Computed values

LDA predicts that LaScO$_{3}$ (space group P6$_{3}$/mmc) has a volume of 15 Å³/atom. Measurements on LaScO3 (Pnma) find a volume of 13.31 Å³/atom (diffraction).
PBEsol predicts that ZnCdSn$_{3}$O$_{8}$ (space group Cm) (remark: doubtful) has a static permittivity of 12.
HSE06 predicts that Co$_{2}$SbAsO$_{2}$ (space group P2$_{1}$) has a volume of 12 Å³/atom.
r²SCAN gives BaNiZnH$_{6}$ (space group P-6m2) an energy of formation of -0.3 eV/atom.
LDA predicts that MgCdS$_{2}$ (space group R3m) has a calculated band gap of 1.8 eV.
PET-OMat-S (machine-learned potential) predicts that BaLaNi$_{2}$As$_{2}$ (space group P-3m1) (remark: without LO-TO splitting) has a top optical phonon of 212 cm-1.
r²SCAN predicts that PtCuAgSb (space group F-43m) has an energy of formation of 0.0 eV/atom.
SevenNet-l3i5 (machine-learned potential) gives BaSrInRh$_{3}$O$_{8}$ (space group R3m) a volume of 15 Å³/atom.
r²SCAN gives Al$_{4}$AsSb$_{3}$ (space group Pmm2) a volume of 28 Å³/atom.
DD-RSH-CAM predicts that Na$_{2}$HgCl$_{4}$ (space group Cmmm) has a calculated smallest direct gap of 5.772 eV.
LDA gives NaRhS$_{2}$ (space group R-3m) a hole mass (harmonic mean over directions) of 1.308 m_e, a shear modulus (Hill average) of 38.52 GPa, a Young's modulus (Hill average) of 99.16 GPa, an elastic constant C11 of 175.8 GPa and an elastic constant C12 of 61.72 GPa.
rVV10 predicts that Hf$_{4}$ZrS$_{6}$Se$_{4}$ (space group P3m1) has a hole mass (harmonic mean over directions) of 0.321 m_e.